* Al2CoCu [Pmn21, #31]: EAM (force field) (remark: doubtful: it relaxed to a cell whose proportions differ from the given one's by over 8%) GH 23.79 GPa, E_VRH 63.87 GPa
* RuPt [P4/mmm], Ir substituting for Ru, under -1.6% of biaxial strain in the (001) plane, 1 in 16: PET-OMat-S (machine-learned potential) substitution energy 0.03 eV
* wurtzite BeTe(11-20) surface, 12.0 Å thin film: DFT-PBEsol (remark: doubtful: it includes the strain energy of another functional's geometry) E_surf 0.47 J m-2
* YNi2Si2 [I4/mmm], Al substituting for Ni, 1 in 10: DFT-PBE density of states within about 0.4 eV of the Fermi energy 0.525 states/eV per atom
* AuAg3 [P63/mmc], (0001) surface, 4.8 Å film: DFT-PBE E_surf 0.70 J m-2
* Hg3Zn2SeTe4 [R3m]: Stillinger-Weber (force field) GH 17.04 GPa, E_VRH 45.77 GPa, elastic stiffness constant C11 72.15 GPa, elastic stiffness constant C12 37.12 GPa, elastic stiffness constant C13 34.94 GPa, elastic stiffness constant C33 77.83 GPa
* Al3AsNP(11-20) surface [P3m1, #156], 3.7 Å thin film: DFT-PBEsol E_surf 0.36 J m-2
* AlGaN3Sc(110) surface [I4mm, #107], 6.5 Å thin film: DFT-PBE VBM depth below vacuum 4.11 eV
* B2Mn [P6/mmm, #191]: DFT-PBEsol density of states within about 0.4 eV of the Fermi energy 0.270 states/eV per atom, max. atomic spin moment ms 2.177 μB [experiment: ordered moment = 2.6 μB (for Mn, by neutron diffraction)]
* BrClPb, ultrathin sheet: DFT-HSE06 CBM depth below vacuum 4.00 eV
* WTe2, sheet: DFT-PBE VBM depth below vacuum 4.68 eV
* BiI6Sb [R3, #146]: PBE+D3(BJ) cell length a 7.458 Å, unit cell dimension c 20.56 Å, ρ 5.495 g cm⁻³, avg. NN distance rNN 3.041 Å, average interlayer distance d 6.852 Å
* O3ScY(11-20) surface [R3c, #161], 8.3 Å thin film: DFT-PBEsol CBM depth below vacuum 2.31 eV
* covellite CuS [P63/mmc, #194]: DFT-PBE density of states within about 0.4 eV of the Fermi energy 0.300 states/eV per atom
* CsCl-type AlRu: DFT-r2SCAN density of states within about 0.2 eV of the Fermi energy 0.769 states/eV per atom, mean Fermi velocity ⟨vF⟩ 5.732 10⁵ m/s
* HfO4V(001) surface [P21, #4], 14.9 Å thin film: DFT-PBEsol magnetization M 0.17 μB/atom
* CNNbTa [Pmm2, #25], neutral N vacancy (VN), 32-atom host supercell, chemical potentials taken from the elemental phases: DFT-PBEsol defect formation energy 3.66 eV
* ordered Al0.75In0.25P0.25As0.75 [Pm, #6], neutral Al-on-In antisite defect (AlIn), 32-atom host supercell, chemical potentials taken from the elemental phases: AM05 (remark: doubtful: it includes the strain energy of another functional's geometry) defect formation energy -0.58 eV
* MgS [P63mc, #186]: HSE06@PBE calculated max. energy gap near EF 4.499 eV, calculated highest occupied to lowest unoccupied eigenvalue gap 4.499 eV
* AsSe3Tl3 [R3m, #160], Zn atom occupying a Tl lattice site (ZnTl), 1-in-12 replacement: DFT-r2SCAN calculated max. energy gap near EF 0.925 eV, calculated highest occupied to lowest unoccupied eigenvalue gap 0.000 eV [experiment: undoped AsSe3Tl3 (R3m): band gap = 1.3 eV]
* Cu2In2SSe3 [C2], Cl substituting for Se (site 1 of 2), 8.33% Cl: DFT (LDA) cell length a 12.71 Å, lattice parameter b 5.648 Å, unit cell dimension c 5.657 Å, mean distance between the dopant and its 4 nearest neighbours 2.600 Å, volume change per atom 0.753 %
* antifluorite Na2Se(110) surface, 14.5 Å thin film: DFT-PBEsol VBM depth below vacuum 4.62 eV
* Al4Sr [I4/mmm, #139], neutral Sr vacancy (VSr), supercell size: 25 atoms: DFT-r2SCAN density of states within about 0.4 eV of the Fermi energy 0.253 states/eV per atom
* CaBe2Ge2 [P4/nmm]: DFT-PBE formation energy from the elements -0.26 eV atom⁻¹
* CoRuSi2V2(100) surface [Pmn21, #31], 5.5 Å thin film: DFT-r2SCAN density of states within about 0.2 eV of the Fermi energy 0.989 states/eV per atom
* BiKO3 [R-3, #148]: MACE-MPA-0 (machine-learned potential) GH 20.75 GPa, E_VRH 54.02 GPa, elastic stiffness constant C11 95.30 GPa, elastic stiffness constant C12 47.23 GPa, elastic stiffness constant C13 16.73 GPa, elastic stiffness constant C33 70.58 GPa
* Fe2Hf [Fd-3m, #227], Ta atom occupying a Hf lattice site (TaHf), 1-in-8 replacement: DFT-PBEsol substitution energy 0.45 eV
* CoNiSi4 [R-3m], (11-20) surface, 5.7 Å film: rev-vdW-DF2 density of states within about 0.2 eV of the Fermi energy 0.582 states/eV per atom
* ordered Ge0.4Si0.6 [Cm, #8], Sb atom occupying a Si lattice site (SbSi) (site 4 of 6), 1-in-18 replacement: DFT-PBE substitution energy 1.03 eV
* AlC2GeTi4 [P-6m2, #187], with -1.2% equibiaxial strain parallel to (0001) in the ordered crystal's frame: DFT (LDA) density of states within about 0.4 eV of the Fermi energy 0.412 states/eV per atom
* STeW [P63mc, #186], ultrathin sheet, 1 monolayer: DFT (LDA) (remark: doubtful) CBM depth below vacuum 3.31 eV
* O3Y2 [R-3c, #167], neutral interstitial Li atom (Li_{i}), Y-rich case, periodic cell with 30 atoms: DFT (LDA) defect formation energy 1.86 eV